Simulation summary

With r2SCAN, we obtain for CsAsSe2 (space group C2/c) an electronic contribution to the dielectric constant from r2SCAN of 4.40.
Calculations on AlTaO4 (space group C2/m) with r2SCAN yield an electronic contribution to the dielectric constant from r2SCAN of 3.65.
With r2SCAN, we obtain for BiZn6IO8F8 (space group P2/m) an electronic contribution to the dielectric constant from r2SCAN of 3.66.
With r2SCAN, we obtain for Li5AlO4 (space group Pmmn) an electronic contribution to the dielectric constant from r2SCAN of 2.66.
With r2SCAN, we obtain for Al3NbO4(PO4)2 (space group P-1) an electronic contribution to the dielectric constant from r2SCAN of 3.02.
With r2SCAN, we obtain for LiSrAl2N3 (space group P63/mmc) an electronic contribution to the dielectric constant from r2SCAN of 5.38.
With r2SCAN, we obtain for Cu2Mg10Zn13Te24 (space group Pm) an electronic contribution to the dielectric constant from r2SCAN of 6.81.
Calculations on Y3BiO6 (space group Ia-3) with r2SCAN yield an electronic contribution to the dielectric constant from r2SCAN of 4.35.
Calculations on ordered Sm2Cd0.5Zn0.5PdO6 (space group P-1) with r2SCAN yield an electronic contribution to the dielectric constant from r2SCAN of 6.34.
With r2SCAN, we obtain for Hg8ZnTe9 (space group C2) an electronic contribution to the dielectric constant from r2SCAN of 14.10.
Calculations on CaMgO2 (space group Pmmn) with r2SCAN yield an electronic contribution to the dielectric constant from r2SCAN of 3.37.
With r2SCAN, we obtain for La3AsSe3 (space group R3c) an electronic contribution to the dielectric constant from r2SCAN of 10.18.
Calculations on Ag2HgGeS4 (space group Pc) with r2SCAN yield an electronic contribution to the dielectric constant from r2SCAN of 7.23.
Calculations on LiSr2BiSe (space group P21/m) with r2SCAN yield an electronic contribution to the dielectric constant from r2SCAN of 7.39.
With r2SCAN, we obtain for CuGaSiTe4 (space group I-4) an electronic contribution to the dielectric constant from r2SCAN of 10.74.
Calculations on Ca3Th3F16 (space group P321) with r2SCAN yield an electronic contribution to the dielectric constant from r2SCAN of 3.15.
Calculations on RbGaF3 (space group P4/nmm) with r2SCAN yield an electronic contribution to the dielectric constant from r2SCAN of 2.53.
With r2SCAN, we obtain for delafossite CuAlO2 (space group R-3m) an electronic contribution to the dielectric constant from r2SCAN of 5.26. Experimentally, it has an electronic permittivity of 5.1 (single crystal, in the basal plane, fit to refractive-index dispersion from interference fringes).
With r2SCAN, we obtain for Sr3MgCdAs2Se2 (space group P2/m) an electronic contribution to the dielectric constant from r2SCAN of 6.60.
With r2SCAN, we obtain for ordered Cs0.5Rb0.5BaZrNbO6 (space group P-4m2) an electronic contribution to the dielectric constant from r2SCAN of 5.04.
With r2SCAN, we obtain for MgSi2C2 (space group R-3m) an electronic contribution to the dielectric constant from r2SCAN of 7.89.
Calculations on cation-ordered wurtzite Zn3WN4 with r2SCAN yield an electronic contribution to the dielectric constant from r2SCAN of 6.33.
With r2SCAN, we obtain for LuBi3O6 (space group R-3) an electronic contribution to the dielectric constant from r2SCAN of 5.21.
With r2SCAN, we obtain for Ca3B2N4 (space group Cmce) an electronic contribution to the dielectric constant from r2SCAN of 3.96.
With r2SCAN, we obtain for ordered Hg0.5Cd0.5BeSe2 (space group I-4) an electronic contribution to the dielectric constant from r2SCAN of 6.98.
With r2SCAN, we obtain for monoclinic Cu2GeS3 an electronic contribution to the dielectric constant from r2SCAN of 11.40.
Calculations on HgIn4Ge4Si5As6 (space group Cc) with r2SCAN yield an electronic contribution to the dielectric constant from r2SCAN of 15.11.
With r2SCAN, we obtain for B10O9N4 (space group P-6) an electronic contribution to the dielectric constant from r2SCAN of 2.52.
With r2SCAN, we obtain for CuZnScO3 (space group R3m) an electronic contribution to the dielectric constant from r2SCAN of 4.89.
With r2SCAN, we obtain for 1T-ZrS2 (space group P-3m1) an electronic contribution to the dielectric constant from r2SCAN of 8.10. Experimentally, it has an electronic permittivity of 9.23 (in the basal plane, infrared reflectivity).
With r2SCAN, we obtain for AlBO3 (space group C2/c) an electronic contribution to the dielectric constant from r2SCAN of 3.08.
With r2SCAN, we obtain for MgCd2O3 (space group Cmc21) an electronic contribution to the dielectric constant from r2SCAN of 4.28.